Computed values

| Formula | Symmetry | Case | Method | Remark | Volume [Å³/atom] | experimental value |
|---|---|---|---|---|---|---|
| SmAg2Ge2 | I4/mmm | -2% biaxial strain in the (001) plane | MACE-MPA-0 (machine-learned potential) | - | 20.0 | - |
| LuPo | P6₃/mmc, No. 194 | - | DFT-HSE06 | - | 30.4 | LuPo (Fm-3m): volume 29.20 Å³/atom (diffraction) |
| Cd₇S₃SeTe₃ | R3m, No. 160 | - | SevenNet-0 (machine-learned potential) | - | 24.6 | - |
| Al₄Fe₃Ru | P4/mmm, No. 123 | - | DFT-r2SCAN | doubtful: it relaxed to a cell whose proportions differ from the given one's by over 8% | 12.7 | - |
| Mo₃W₂Nb₄ | P-3m1, No. 164 | -0.5% (0001) biaxial strain | PET-OMat-S (machine-learned potential) | - | 16.8 | - |
| SnTi₂O | P6₃/mmc, No. 194 | - | AM05 | - | 14.3 | - |
| cubic double perovskite TaBiBa₂O₆ | - | - | DFT-PBEsol | - | 15.8 | - |
| IrMgRbCl₆ | P312, No. 149 | - | DFT-r2SCAN | - | 28.3 | - |
| ordered PbSe₀.₅Te₀.₅ | Imma, No. 74 | - | DFT-PBEsol | - | 30.9 | - |
| CuPt₄Co₃ | P4/mmm, No. 123 | - | HSE03 | - | 14.1 | - |
| Cs2LiVI6 | P-3m1 | - | SevenNet-0 (machine-learned potential) | - | 41.6 | - |
| AgLi₂F₃ | P-3m1, No. 164 | - | LAK | doubtful: the cell isn't fully relaxed | 10.1 | - |
| AgCo₂Ge₄ | R-3m, No. 166 | - | PET-OMat-S (machine-learned potential) | - | 16.2 | - |
| Ti2Cu3 | P4/nmm | - | MACE-MPA-0 (machine-learned potential) | - | 13.9 | volume 13.67 Å³/atom (diffraction) |
| ordered Cd₀.₃Hg₀.₁Zn₀.₆S | Pm, No. 6 | - | DFT-r2SCAN | - | 21.9 | - |
| Pb₂SrTe₂Se | Immm, No. 71 | - | DFT-PBEsol | - | 32.6 | - |
| ordered Rh₅Sn₀.₅Ge₂.₅ | Pm, No. 6 | -1.5% (001) biaxial strain | PET-OMat-S (machine-learned potential) | - | 14.7 | - |
| Ga₄BaO₇ | Pmn2₁, No. 31 | - | DFT-PBEsol | - | 14.2 | - |
| Ga₂Ba₃O₆ | I4/mmm, No. 139 | at a pressure of 5 GPa | DFT-PBEsol | - | 14.6 | - |
| Pt₇Au₂ | P-31m, No. 162 | - | AM05 | - | 15.3 | - |
| InBiTe₃ | R3m, No. 160 | - | rVV10 | - | 34.4 | - |
| ScFeBC | P4/nmm | - | MACE-MPA-0 (machine-learned potential) | - | 10.9 | - |
| cubic MoPbO₃ | - | - | DFT-PBEsol | - | 12.6 | - |
| Zr3TiC2Ga2 | P3m1 | - | HISS+SOC | - | 15.9 | - |
| Sn2C5Si | Pmm2 | - | PET-OMat-S (machine-learned potential) | - | 13.1 | - |
| Cl | Cmce, No. 64 | +0.75% axial strain in the [100] direction | r2SCAN+D3(BJ) | - | 26.1 | unstrained Cl (Cmce): volume 29.12 Å³/atom (160 K, diffraction) |
| 3R graphite (C) | - | +0.5% axial strain in the [11-20] direction | r2SCAN+rVV10 | - | 8.8 | unstrained C (R-3m): volume 8.74 Å³/atom (diffraction) |
| CoAuMnGe | F-43m, No. 216 | - | DFT-HSE06 | - | 15.5 | - |
| ordered In₀.₅Al₀.₅Cl₃ | C2, No. 5 | - | rev-vdW-DF2 | - | 24.3 | - |
| ordered ZrNBr₀.₂₅Cl₀.₂₅I₀.₅ | Aem2, No. 39 | - | r2SCAN+D3(BJ) | - | 23.1 | - |
| RuBiK₂O₆ | Fm-3m, No. 225 | - | r2SCAN-L | - | 14.8 | - |
| SnAl₂ZnN₄ | Pm, No. 6 | - | PET-OMAD-S (machine-learned potential) | - | 11.9 | - |